Compound & Space group & Case & lab value & Theory & Remark & Result \\
\hline
NiAgCu2 & I-4m2 & +1.2% uniaxial strain along [110] & - & PET-MAD-S 1.6 (machine-learned potential) & - & energy relative to the unstrained cell 0.727 meV/atom; uniaxial stress, positive in tension 1.579 GPa \\
LiScCoF$_6$ & P4$_2$nm, tetragonal & - & - & PBE+U & - & net magnetic moment 0.33 μB per atom \\
αII-vanadyl phosphate & - & - & - & PBE+U & - & calculated band gap 2.34 eV \\
tetragonal silicon disulfide & - & - & a = 5.42, c = 8.718 Å (X-ray diffraction); SiS2 (orthorhombic, Ibam): density = 2.02 g/cm³ & GGA-PBE & - & density 2.201 g/cm³; mean distance to the nearest neighbour 2.154 Å; lattice constant a 5.650 Å; lattice constant c 8.716 Å; mean distance from the Si site to its 4 nearest neighbours 2.154 Å \\
InGaN$_2$ & Cm, monoclinic & -2.25% biaxial strain in the (010) plane & In0.5Ga0.5N (alloy, wurtzite, P63mc): band gap = 1.75 eV (film, 295 K, optical absorption) & DFT-LDA & - & calculated smallest direct gap 0.723 eV \\
Zr$_2$PtZn & P4mm, tetragonal & - & - & MACE-MPA-0 (machine-learned potential) & - & volume 18.7 Å³ per atom \\
Al$_2$ScN$_3$ & P3m1, trigonal & +4.5% uniaxial strain along [1-100] & - & r2SCAN meta-GGA & - & static dielectric constant 10.6 \\
MAX-phase Zr$_2$InN & - & - & - & GGA-PBEsol & - & density of states within about 0.2 eV of the Fermi level 0.398 states/eV per atom \\
EuSrTi$_2$O$_6$ & I$\bar{4}$2m, tetragonal & - & - & MACE-MPA-0 (machine-learned potential) & - & volume 12.2 Å³ per atom \\
IrCu2 & I4/mmm & -1% biaxial strain in the (110) plane & - & CHGNet 0.3.0 (machine-learned potential) & - & volume 13.0 Å³ per atom \\
TiGeN$_2$O & Cc, monoclinic & +1.5% shear strain between [001] and [100] & - & r2SCAN meta-GGA & - & mean electron effective mass 2.13 electron masses \\
TiAl$_3$ (titanium trialuminide) & Pmm2, orthorhombic & - & TiAl3 (γ, I4/mmm): formation enthalpy = -142.3 kJ/mol & GGA-PBEsol & - & formation energy -0.25 eV per atom \\
HfTaNb$_2$C$_4$ & Cmmm, orthorhombic & at 3 GPa & - & GGA-PBEsol & - & density of states within about 0.2 eV of the Fermi level 0.328 states/eV per atom \\
CuCo2AlO4 & C2/m & +2% biaxial strain in the (001) plane & - & GGA-PBE & - & lattice constant a 11.84 Å; lattice constant b 2.938 Å; lattice constant c 4.894 Å; density 5.386 g/cm³; mean distance to the nearest neighbour 1.911 Å; shortest distance from Al to its first shell of neighbours 1.900 Å \\
HfZrCN & P2/m, monoclinic & -1.5% uniaxial strain along [001] & - & rev-vdW-DF2 & - & volume 12.2 Å³ per atom \\
L12 NiPt3 & Pm-3m & - & - & optB88-vdW & - & density of states within about 0.2 eV of the Fermi level 1.685 states/eV per atom; spin polarisation near the Fermi level -44.20 %; largest spin moment on one atom 0.756 μB \\
wurtzite CdS & P63mc & +1% biaxial strain in the (0001) plane & unstrained CdS (P63mc): band gap = 2.42 eV (bulk) & DFT-LDA & - & calculated band gap 1.22 eV \\
CsH2PO4 & P21/m & -0.75% biaxial strain in the (001) plane & CsH2PO4 (P21/m): a = 7.912, b = 6.383, c = 4.88 Å (X-ray diffraction, on the paper's own axes); unstrained CsH2PO4 (monoclinic, P21/m): density = 3.2 g/cm³ & GGA-PBE & - & lattice constant a 4.917 Å; lattice constant b 6.403 Å; lattice constant c 8.042 Å; density 3.134 g/cm³; mean distance to the nearest neighbour 1.484 Å; shortest distance from O to its first shell of neighbours 1.025 Å \\
anatase titanium dioxide & I4$_1$/amd, tetragonal & -1.2% uniaxial strain along [001] & - & GGA-PBEsol & - & lowest optical phonon at the zone centre (negative if imaginary) 130.8 cm⁻¹ \\
MoReS$_4$ & P$\bar{6}$m2, hexagonal & - & - & PW91 & doubtful: it includes the strain energy of another functional's geometry & formation energy -0.65 eV per atom \\
HfSi3C2Ge2 & Cm & - & - & GGA-PBEsol & - & mean distance from the Hf site to its first shell of neighbours 2.378 Å \\
TaNiAl$_2$ & I4/mmm, tetragonal & at 1.5 GPa & - & optB88-vdW & - & volume 14.8 Å³ per atom \\
GeSi$_7$ & Pmm2, orthorhombic & at 3 GPa & - & HSE06@PBE & - & calculated band gap 1.01 eV \\
HfSiCSn & P3m1 & - & - & rVV10 & - & density 7.629 g/cm³; mean distance to the nearest neighbour 2.289 Å; lattice constant a 3.250 Å; lattice constant c 24.07 Å; mean distance from the Hf site to its first shell of neighbours 2.831 Å \\